Calculated properties

Crystal & Space group & Case & Theory & Remark & Result & measured \\
\hline
uranium diantimonide (USb$_{2}$) & P4/nmm & - & DFT-PBEsol & - & density of states within about 0.4 eV of the Fermi level 2.153 states/eV per atom; largest spin moment on one atom 1.815 μB & ordered moment = 1.9 μB (for U, at a low temperature, by neutron diffraction, on a single crystal) \\
W2Fe3As & P63/mmc & spins 120° order & DFT-PBEsol & - & density of states within about 0.4 eV of the Fermi level 1.392 states/eV per atom; largest spin moment on one atom 0.681 μB; energy relative to the parallel start 36.06 meV per Fe atom & - \\
LaNi$_{7}$O$_{12}$ & Im$\bar{3}$ & - & DFT-r2SCAN & - & density of states within about 0.4 eV of the Fermi level 0.260 states/eV per atom; spin polarisation near the Fermi level 18.85 %; largest spin moment on one atom 0.968 μB & - \\
ScV2B6 & P6/mmm & P6/mmm order with 42% unlike pairs & AM05 & - & density of states within about 0.4 eV of the Fermi level 0.295 states/eV per atom; energy relative to the P6/mmm order with 50% unlike pairs -14.44 meV/atom & - \\
Al$_{2}$Cu$_{2}$Hf$_{2}$IrPt & Pmmm & - & MS0 & - & density of states within about 0.4 eV of the Fermi level 0.396 states/eV per atom & - \\
ordered HfTe$_{0.75}$Se$_{1.25}$ & Pm & in the unit cell of Pt$_{4}$Te$_{3}$Se$_{5}$ & DFT-r2SCAN & - & density of states within about 0.4 eV of the Fermi level 0.167 states/eV per atom & - \\
NOZr$_{4}$ & I4$_{1}$md & -2% [001] uniaxial strain & TPSS & doubtful: the average over energy may be far from the value at the Fermi level itself, and can even change the other way & density of states within about 0.4 eV of the Fermi level 0.498 states/eV per atom & - \\
AgCu2GaS4 & Pmn21 & -2% uniaxial strain along [001] & PBEsol+SOC & - & density of states within about 0.4 eV of the Fermi level 0.674 states/eV per atom & - \\
CuNb$_{8}$Ni$_{3}$ & C2/m & - & HISS+SOC & - & density of states within about 0.4 eV of the Fermi level 0.561 states/eV per atom & - \\
CsCl-type AlFe & - & - & DFT (LDA) & - & density of states within about 0.4 eV of the Fermi level 1.238 states/eV per atom; spin polarisation near the Fermi level -47.80 %; largest spin moment on one atom 0.653 μB & ordered moment = 0 μB (for Fe) \\
Ba$_{3}$CuFe$_{2}$O$_{8}$ & Pmmm & in the unit cell of Sr$_{3}$Fe$_{2}$CuO$_{8}$ & DFT-r2SCAN & - & density of states within about 0.4 eV of the Fermi level 0.168 states/eV per atom; spin polarisation near the Fermi level 3.69 %; largest spin moment on one atom 3.373 μB & - \\
Au$_{3}$In$_{2}$Ni$_{2}$Pd$_{2}$ & P$\bar{1}$ & P$\bar{1}$ ordered phase, 43% dissimilar pairs & DFT-PBEsol & - & density of states within about 0.4 eV of the Fermi level 0.482 states/eV per atom; energy relative to the Cm order -15.44 meV/atom & - \\
GaRu$_{2}$V & P4/mmm & - & DFT-PBEsol & - & density of states within about 0.4 eV of the Fermi level 0.513 states/eV per atom; energy relative to the Fm-3m order 37.65 meV/atom & - \\
MnNi$_{2}$ & P2$_{1}$/m & +1.5% [100] uniaxial strain & DFT-r2SCAN & doubtful: the cells may be in different spin or electronic states, so their differences needn't come from the stated change & density of states within about 0.4 eV of the Fermi level 1.024 states/eV per atom; spin polarisation near the Fermi level -13.87 %; largest spin moment on one atom 3.666 μB & - \\
Ge$_{3}$HgPb$_{2}$Te$_{6}$ & C2/m & - & DFT-PBEsol & - & density of states within about 0.4 eV of the Fermi level 0.309 states/eV per atom & - \\
AsBiP$_{4}$Y$_{6}$ & C2/m & -0.8% [001] uniaxial strain & DFT-PBEsol & - & density of states within about 0.4 eV of the Fermi level 0.166 states/eV per atom; energy relative to the unstrained cell 0.509 meV/atom; uniaxial stress, positive in tension -0.874 GPa & - \\
GaAl5N5Sb & P3m1 & +1.5% biaxial strain in the (0001) plane & BEEF-vdW & - & density of states within about 0.4 eV of the Fermi level 0.100 states/eV per atom & - \\
molybdenum rhenium tin sulfide Mo2ReSnS8 & Pmm2 & Pmm2 order with 0% unlike pairs & r2SCAN+D3(BJ) & - & density of states within about 0.4 eV of the Fermi level 0.094 states/eV per atom; energy relative to the Pmm2 order with 57% unlike pairs -80.83 meV/atom & - \\
Nb3AlN2 & P63/mmc & -1% biaxial strain in the (0001) plane & DFT-PBEsol & - & density of states within about 0.4 eV of the Fermi level 0.572 states/eV per atom; energy relative to the unstrained cell 3.300 meV/atom; mean in-plane stress, positive in tension -3.934 GPa & - \\
C$_{6}$Si$_{2}$Ta$_{3}$Ti & P3m1 & - & LAK & - & density of states within about 0.4 eV of the Fermi level 0.223 states/eV per atom & - \\
Fe$_{4}$Se$_{5}$ & Cmcm & - & DFT-r2SCAN & not the ground state; doubtful: it relaxed to a cell whose proportions differ from the given one's by over 8% & density of states within about 0.4 eV of the Fermi level 0.743 states/eV per atom; spin polarisation near the Fermi level -15.78 %; largest spin moment on one atom 3.483 μB & - \\
Mo$_{2}$S$_{8}$SnW & Amm2 & - & optB88-vdW & - & density of states within about 0.4 eV of the Fermi level 0.396 states/eV per atom & - \\
ClCoLaNb$_{2}$O$_{7}$ & P4/mmm & - & DFT-r2SCAN & - & density of states within about 0.4 eV of the Fermi level 0.239 states/eV per atom; spin polarisation near the Fermi level -97.39 %; largest spin moment on one atom 2.664 μB & ordered moment = 3.5 μB (for Co, neutron powder diffraction) \\
ordered ScAs$_{0.5}$Sb$_{0.5}$ & R$\bar{3}$m & - & DFT-r2SCAN & - & density of states within about 0.4 eV of the Fermi level 0.167 states/eV per atom & - \\